Simulation summary

Formula; Space group; System; Theory; Result; lab value
1T-TaSe2; -; biaxially strained by +1% in the (0001) plane; rev-vdW-DF2; "a-axis lattice constant 3.504 Å; unit cell dimension c 6.233 Å; D_calc 8.491 g cm⁻³; mean nearest-neighbour distance 2.611 Å; minimum first-shell coordination distance d_min of Ta 2.611 Å; longest Ta bond length in the first coordination shell 2.611 Å"; unstrained TaSe2 (1T, P-3m1): a = 3.477, c = 6.263 Å, density = 8.569 g/cm³
Fe3Pt2Co3; #115; biaxially strained by -1% in the (001) plane; DFT (PBE); "a-axis lattice constant 3.640 Å; unit cell dimension c 7.566 Å; D_calc 12.16 g cm⁻³; mean nearest-neighbour distance 2.574 Å; minimum first-shell coordination distance d_min of Pt 2.574 Å; longest Pt bond length in the first coordination shell 2.652 Å"; -
theta-TaN; -; +1.2% [0001] uniaxial strain; DFT (PBE); "a-axis lattice constant 2.944 Å; unit cell dimension c 2.933 Å; D_calc 14.70 g cm⁻³; mean nearest-neighbour distance 2.245 Å; minimum first-shell coordination distance d_min of Ta 2.245 Å; longest Ta bond length in the first coordination shell 2.245 Å"; "unstrained TaN (δ, WC type, P-6m2): a = 2.925, c = 2.876 Å (N-deficient, TaN0.80-TaN0.90); unstrained TaN (ε, hexagonal, P-62m): density = 13800 kg/m³, or 13.8 g/cm³"
Co2ZrSi2; #139; biaxially strained by +2% in the (001) plane; DFT (PBEsol); "a-axis lattice constant 3.784 Å; unit cell dimension c 9.453 Å; D_calc 6.510 g cm⁻³; mean nearest-neighbour distance 2.374 Å; minimum first-shell coordination distance d_min of Zr 2.919 Å; longest Zr bond length in the first coordination shell 3.027 Å"; -
ZnCl2; #166; -; PBE+D3(BJ); "a-axis lattice constant 3.554 Å; unit cell dimension c 17.48 Å; D_calc 3.550 g cm⁻³; mean nearest-neighbour distance 2.469 Å; minimum first-shell coordination distance d_min of Zn 2.469 Å; longest Zn bond length in the first coordination shell 2.469 Å"; ZnCl2 (phase not stated): density = 2.91 g/cm³ (specific gravity)
CaCH2O3Cl; C2/m; +1% biaxial strain in the (001) plane; r2SCAN meta-GGA; "a-axis lattice constant 9.904 Å; b 7.401 Å; unit cell dimension c 6.959 Å; D_calc 2.400 g cm⁻³; mean nearest-neighbour distance 1.419 Å; minimum first-shell coordination distance d_min of C 1.262 Å"; CaCH2O3Cl (C2/m): b = 7.38 Å (single crystal, 297 K, single-crystal X-ray diffraction, on the paper's own axes)
Nb5CN4; #166; 9 GPa; r2SCAN meta-GGA; "a-axis lattice constant 3.108 Å; unit cell dimension c 37.92 Å; D_calc 8.363 g cm⁻³; mean nearest-neighbour distance 2.178 Å; minimum first-shell coordination distance d_min of C 2.161 Å; longest C bond length in the first coordination shell 2.161 Å"; -
RuCo3Si4; #146; -; DFT (PBEsol); "a-axis lattice constant 6.320 Å; unit cell dimension c 7.798 Å; D_calc 7.207 g cm⁻³; mean nearest-neighbour distance 2.307 Å"; -